## WOF4 [P-1]
r2SCAN+D4 results
atomic volume: 14.4 A^3/atom
measured: WOF4 (C2/m): volume = 14.86 Å³/atom (diffraction)

## Ni3Ca [P63/mmc]
r2SCAN+rVV10 results
atomic volume: 16.2 A^3/atom

## NiCs3O4 [I-42m]
r2SCAN+U results
atomic volume: 24.0 A^3/atom

## CoSbOF3 [C2/m]
r2SCAN+U results
atomic volume: 15.1 A^3/atom

## CoNa4S4 [P-421c]
DFT-r2SCAN results
atomic volume: 22.1 A^3/atom

## C15 ZrCo2 [Fd-3m]
DFT-PBE results
atomic volume: 13.7 A^3/atom
measured: volume = 13.89 Å³/atom (diffraction)

## zirconium(III) chloride (ZrCl3) [Pnma]
r2SCAN+D4 results
atomic volume: 23.6 A^3/atom
measured: ZrCl3 (C2/m): volume = 40.84 Å³/atom (diffraction)

## double perovskite ReMnCa2O6 [P21/c]
DFT-r2SCAN results
atomic volume: 11.7 A^3/atom

## BaPN2I [C2221]
r2SCAN+rVV10 results
atomic volume: 20.5 A^3/atom

## Fe4Co5Ge3O16 [P-4m2]
DFT-r2SCAN results
atomic volume: 10.4 A^3/atom

## PtSrSbF [P4/nmm]
DFT-r2SCAN results
atomic volume: 21.1 A^3/atom

## Mo2SiS6 [Aem2]
r2SCAN+rVV10 results
atomic volume: 22.8 A^3/atom

## Li2I2O8 [P1]
DFT-PBEsol results
atomic volume: 15.2 A^3/atom
measured: Li2I2O8 (P21/c): volume = 14.40 Å³/atom (diffraction)

## orthorhombic VYO3
r2SCAN+U results
atomic volume: 11.3 A^3/atom
measured: volume = 11.14 Å³/atom (diffraction)

## manganic chloride (MnCl3) [R-3c]
r2SCAN+U results
atomic volume: 22.3 A^3/atom

## magnesium chloride fluoride (MgClF) [P4/nmm]
DFT-r2SCAN results
atomic volume: 15.4 A^3/atom